DFT-r2SCAN gives intermetallic Ti2TaAl3 (P-3m1) a formation energy of -0.28 eV per atom.
DFT-PBEsol gives NaTl3Br4 (Cmmm) a formation energy of -1.07 eV per atom.
DFT-HSE06 predicts that GaAl3As2Sb2 (Cm) has a formation energy of -0.40 eV per atom.
DFT (LDA) gives SnWMoS6 (Cm) (remark: doubtful: it includes the strain energy of another functional's geometry) a formation energy of -0.66 eV per atom.
DFT-HSE06 predicts that intermetallic MnCu8 (I4/mmm) (remark: not the ground state) has a formation energy of 0.00 eV per atom.
SOGGA predicts that BaAgSn (P63/mmc) has a formation energy of -0.46 eV per atom.
DFT (LDA) predicts that CsBaSb (cesium barium antimonide) (P4/nmm) (remark: doubtful: it includes the strain energy of another functional's geometry) has a formation energy of -0.76 eV per atom.
PET-OMat-S (machine-learned potential) predicts that intermetallic GdYIr3Ga (R3m) has a formation energy of -0.83 eV per atom.
MACE-MPA-0 (machine-learned potential) predicts that ZrWNb2N4 (P3m1) has a formation energy of -0.99 eV per atom.
PET-OMat-S+D3(BJ) (machine-learned potential) predicts that K2MgZnAu2Se4 (C222) has a formation energy of -0.79 eV per atom.
TPSS predicts that TaWCN (P-6m2) has a formation energy of -0.56 eV per atom.
PET-OMat-S (machine-learned potential) predicts that Hf3ScTa4Ga4 (I4mm) has a formation energy of -0.34 eV per atom.
DFT (LDA) predicts that Cd2SiO4 (Pbam) (remark: doubtful: it includes the strain energy of another functional's geometry) has a formation energy of -2.02 eV per atom.
When AlAs (cubic, F-43m) is measured, the formation enthalpy is -116.3 kJ/mol (298 K). MS1 predicts that AlAs (Pa-3) has a formation energy of -0.44 eV per atom.
vdW-DF3-opt2 gives ScLiSe2 (scandium lithium selenide) (P-3m1) a formation energy of -1.65 eV per atom.
In experiments on KO3 (I4/mcm), the formation enthalpy is -260.2 kJ/mol (298 K). r²SCAN+rVV10 predicts that KO3 (potassium oxide) (P21) has a formation energy of -0.64 eV per atom.
optPBE-vdW predicts that LiFeCl6 (P-1) (remark: doubtful: it includes the strain energy of another functional's geometry) has a formation energy of -0.95 eV per atom.
DFT-r2SCAN gives CdSc2O (cadmium scandium oxide) (R3m) a formation energy of -1.66 eV per atom.
When Bi2Te2Se (R-3m) is measured, the formation enthalpy is -112 kJ/mol. r²SCAN+D4 predicts that Bi2Te2Se (Immm) has a formation energy of -0.24 eV per atom.
DFT-HSE06 gives SrH2PbO2Cl2 (Cm) a formation energy of -1.70 eV per atom.
SevenNet-0 (machine-learned potential) gives K2MgBrClI2 (Immm) a formation energy of -1.67 eV per atom.
As measured, TeBiI (P3m1) has a formation enthalpy of -82.58 kJ/mol, or -0.2853 eV/atom (298 K, EMF data of Aliev and Babanly 2008). PET-MAD-S 1.6+D3(BJ) (machine-learned potential) predicts that TeBiI (P3m1) has a formation energy of -0.55 eV per atom.
rev-vdW-DF2 predicts that Au2CaGeSe2Te2 (C2) (remark: doubtful: it relaxed to a cell whose proportions differ from the given one's by over 8%) has a formation energy of -0.44 eV per atom.
DFT (LDA) predicts that Cd6HfO8 (cadmium hafnium oxide) (Fm-3m) has a formation energy of -1.75 eV per atom.
optB86b-vdW predicts that Hf2Zr2N3 (hafnium zirconium nitride) (I4/mmm) (remark: doubtful: it includes the strain energy of another functional's geometry) has a formation energy of -1.73 eV per atom.
SCAN+rVV10 gives Cu3Ge (copper germanide) (I4/mmm) a formation energy of -0.03 eV per atom.
r²SCAN+D3(BJ)-ATM gives AgAs3 (R-3m) a formation energy of 0.18 eV per atom.
DFT-r2SCAN predicts that Zn2BiS (zinc bismuth sulfide) (R-3m) has a formation energy of -0.22 eV per atom.
DFT-HSE06 predicts that intermetallic SrMgInZn (R3m) has a formation energy of -0.22 eV per atom.
OFR2 predicts that Ba4Hf3O10 (barium hafnium oxide) (I4/mmm) has a formation energy of -3.44 eV per atom.
BLYP gives intermetallic CoNiCu4 (P4/mmm) (remark: doubtful: it includes the strain energy of another functional's geometry) a formation energy of 0.12 eV per atom.
DFT-HSE06 gives Ga3AlP3Sb (Amm2) a formation energy of -0.44 eV per atom.